First-principles data

DFT-HSE06 gives CaGe4O12Y2 in P4/nbm a theoretical direct band gap of 5.31 eV.

DFT-HSE06 gives titanium tin oxide (Ti2SnO6) in P-31m a theoretical direct band gap of 4.00 eV.

HSE06+D3 predicts that AsKO3 in P2_12_12_1 has a theoretical direct band gap of 5.61 eV, a ρ_calc of 3.18 g/cm3 and a decomposition energy ΔEd (compound minus competing phases) of 15 meV per atom.

DFT-HSE06 predicts that magnesium cadmium oxide (Mg2CdO3) in Immm has a theoretical direct band gap of 4.16 eV.

DFT-HSE06 predicts that silver zinc indium selenide (AgZnInSe3) in C222_1 has a theoretical direct band gap of 1.25 eV.

DFT-HSE06 predicts that MgSnO3 in R3c has a theoretical direct band gap of 4.32 eV.

Experiment gives SrZrO3 (Pnma) a density of 5.52 g/cm³ (theoretical (X-ray) density, alternative report). r²SCANh predicts that strontium zirconium oxide (SrZrO3) in Pnma has a theoretical direct band gap of 5.18 eV, a ρ_calc of 5.46 g/cm3 and a decomposition energy ΔEd (compound minus competing phases) of -39 meV per atom.

DFT-HSE06 predicts that Mn2TiO4 in P4322 has a theoretical direct band gap of 2.73 eV.

DFT-HSE06 gives AlSiTe in R-3m a theoretical direct band gap of 1.96 eV.

DFT-HSE06 gives tetragonal double perovskite CdO6Sr2W a theoretical direct band gap of 4.63 eV.

r²SCAN+U gives copper zinc tungsten oxide (CuZnW2O8) in P-1 a theoretical direct band gap of 1.12 eV and a theoretical band gap with SOC of 1.08 eV.

DFT-HSE06 predicts that Bi2O2Sr2Te3 in C2/m has a theoretical direct band gap of 1.65 eV.

r²SCAN+U gives magnesium molybdenum fluoride (MgMoF6) in R-3 a theoretical direct band gap of 2.04 eV.

DFT-HSE06 predicts that MgAgAs-type HfNiSn has a theoretical direct band gap of 1.50 eV.

DFT-r2SCAN gives ABW-type AlO4RbSi a theoretical direct band gap of 5.19 eV.

r²SCANh predicts that yttrium scandium oxide (YSc3O6) in P2_1/m has a theoretical direct band gap of 4.06 eV, a ρ_calc of 4.64 g/cm3 and a decomposition energy ΔEd (compound minus competing phases) of 44 meV per atom.

DFT-r2SCAN predicts that GeIn2Te in I-42d has a theoretical direct band gap of 0.18 eV.

DFT-r2SCAN predicts that Al2CO in R-3m has a theoretical direct band gap of 1.21 eV.

r²SCANh predicts that Sr2GaGeP in P21/m has a theoretical direct band gap of 1.07 eV, a ρ_calc of 4.07 g/cm3 and a decomposition energy ΔEd (compound minus competing phases) of 35 meV per atom.

Experiment gives Cu2InGaTe4 (alloy, I-42d) a band gap of 1.27 eV (film, optical absorption). DFT-HSE06 predicts that Cu2InGaTe4 in I-4 has a theoretical direct band gap of 1.21 eV, a ρ_calc of 5.86 g/cm3 and a decomposition energy ΔEd (compound minus competing phases) of 4 meV per atom.

DFT-HSE06 predicts that indium aluminum selenide (InAlSe3) in P6_1 has a theoretical direct band gap of 2.72 eV.

DFT-HSE06 gives thallium manganese chloride (Tl2MnCl4) in P2_1/m a theoretical direct band gap of 4.43 eV.

DFT-HSE06 predicts that barium copper oxide (Ba2Cu2O3) in C2/m has a theoretical direct band gap of 3.70 eV, a ρ_calc of 5.00 g/cm3 and a decomposition energy ΔEd (compound minus competing phases) of -1 meV per atom.

DFT-HSE06 predicts that OTeZr in P4/nmm has a theoretical direct band gap of 1.51 eV.